Computed values

With HSEsol, we obtain for Al₂GaSc₄N₇ (space group Cm) a calculated maximum bandgap in the neighbourhood of the Fermi energy of 1.773 eV and a calculated ε(lowest unoccupied) − ε(highest occupied) of 1.773 eV.
With vdW-DF3-opt1, we obtain for the point defect Br_I in HgCu₂I₄ (space group P-42m) (1-in-16 replacement) a calculated maximum bandgap in the neighbourhood of the Fermi energy of 0.799 eV and a calculated ε(lowest unoccupied) − ε(highest occupied) of 0.306 eV. In experiments on HgCu2I4 (I-42m), the band gap is 1.96 eV (film, optical measurement).
Calculations on Ge substituting for Sb (site 3 of 3) in Al8As5Sb3 (space group P1) (1 in 6) with r²SCAN yield a calculated maximum bandgap in the neighbourhood of the Fermi energy of 0.848 eV and a calculated ε(lowest unoccupied) − ε(highest occupied) of 0.000 eV.
Calculations on the neutral point defect v_O (4-fold site) in GaFeCaO₄ (space group Cmcm) (supercell of 28 atoms) with HSE06 yield a calculated maximum bandgap in the neighbourhood of the Fermi energy of 1.225 eV, a calculated ε(lowest unoccupied) − ε(highest occupied) of 0.938 eV, a total magnetic moment per cell of 2 μB and a highest spin magnetic moment among all atomic sites of 4.008 μB.
Calculations on the point defect Pd_Ti in TiS₃ (space group P2₁/m) (1-in-8 replacement) with DD-RSH-CAM yield a calculated maximum bandgap in the neighbourhood of the Fermi energy of 0.919 eV and a calculated ε(lowest unoccupied) − ε(highest occupied) of 0.919 eV. Experiment gives undoped TiS3 (P21/m) a band gap of 1.07 eV (optical absorption).
Calculations on the point defect Ba_Rb in BiSnRb (space group P6₃mc) (1-in-8 replacement) with r²SCAN+rVV10 yield a calculated maximum bandgap in the neighbourhood of the Fermi energy of 0.207 eV and a calculated ε(lowest unoccupied) − ε(highest occupied) of 0.000 eV.
Calculations on the point defect Se_Br in Y₂O₂BrI (space group P4mm) (1-in-4 replacement) with LDA yield a calculated maximum bandgap in the neighbourhood of the Fermi energy of 3.060 eV and a calculated ε(lowest unoccupied) − ε(highest occupied) of 0.000 eV.
With GGA-PBEsol, we obtain for Sb substituting for P in IrPTe (space group P21/c) (1 in 8) a calculated maximum bandgap in the neighbourhood of the Fermi energy of 0.484 eV and a calculated ε(lowest unoccupied) − ε(highest occupied) of 0.484 eV.